Simulation summary

InGaPAs [Pmm2]
functional: PBEsol
remark: doubtful: the gap is so narrow that the bands may be inverted
reciprocal of the direction-averaged inverse hole effective mass: 0.067 m_e

C6H4BCl3N2Se [C2/m], P = 4.5 GPa
functional: PET-OMAD-S+D3(BJ) (machine-learned potential)
volume: 11.1 A^3/atom
expt.: C6H4BCl3N2Se (C2/m) at ambient pressure: volume 14.43 Å³/atom (296 K, diffraction)

Ga4NP2As [Cm]
functional: PET-OMat-S (machine-learned potential)
ΔEf: -0.29 eV atom⁻¹

Pb2Zn2SeTe3 [Pmm2]
functional: PBEsol
volume: 26.6 A^3/atom

ReAu3Cu [C2/c], biaxially strained by -3% in the (100) plane
functional: r²SCAN
remark: doubtful: the cells may differ in a second way, such as a distortion that only some of them made, so their differences needn't come from the stated change
DOS within ~0.2 eV of EF: 0.467 states/eV per atom
electron spin polarization in an energy window around EF: 22.38 %
maximum atom-resolved spin moment: 1.776 μ_B

CrFe3Te4 [P-43m], biaxially strained by -3% in the (001) plane
functional: PBEsol+DMFT
max. long-lived d moment (PM state): 1.984 μ_B
largest unscreened (instantaneous) d-shell local moment: 2.598 μ_B

CuCN2 [P6_3/mmc]
functional: r²SCAN
mass per unit volume: 4.252 g/cm³
average nearest-neighbour interatomic distance: 1.457 Å
lattice parameter a: 3.171 Å
unit cell dimension c: 9.290 Å
mean bond length between the Cu site and its 6 nearest neighbours: 2.131 Å

Pb4Hg2Se5Te [P-3m1]
functional: LDA
DOS within ~0.4 eV of EF: 0.203 states/eV per atom

Rb2CuPo2 [Ibam]
functional: PET-MAD-S 1.6 (machine-learned potential)
ΔEf: -0.63 eV atom⁻¹

Li2BaGeO4 [I-42m]
functional: RPA@r2SCAN
remark: doubtful: it includes the strain energy of another functional's geometry
ΔEf: -2.43 eV atom⁻¹

KNdSe2 [R-3m]
functional: PBEsol
DOS within ~0.2 eV of EF: 1.642 states/eV per atom
mean carrier speed at the Fermi energy: 0.635 10⁵ m/s
electron spin polarization in an energy window around EF: 100 %
maximum atom-resolved spin moment: 2.948 μ_B

ZrPtNi3Pd [Cm], Cm-ordered, unlike-pair fraction 33%
functional: BEEF-vdW
DOS within ~0.4 eV of EF: 1.046 states/eV per atom

Au2Ge [Fm-3m], in the Au2Si lattice
functional: r²SCAN
DOS within ~0.2 eV of EF: 0.346 states/eV per atom
mean carrier speed at the Fermi energy: 11.86 10⁵ m/s
modulus of rigidity (Hill average): 19.65 GPa
Young's modulus (Voigt–Reuss–Hill average): 56.69 GPa
C11: 187.5 GPa
C12: 152.6 GPa

InAl3As4 [I4/mmm]
functional: PBEsol
bulk modulus K: 84 GPa

Mn2RuZnC [P4/mmm], in the Mn2CoZnC lattice
functional: PBEsol
average nearest-neighbour interatomic distance: 2.032 Å
mean bond length between the Ru site and its 2 nearest neighbours: 1.853 Å

ZrTaCrC [P-6m2]
functional: PET-OMat-S (machine-learned potential)
remark: without LO-TO splitting
highest Γ-point phonon frequency: 569 cm⁻¹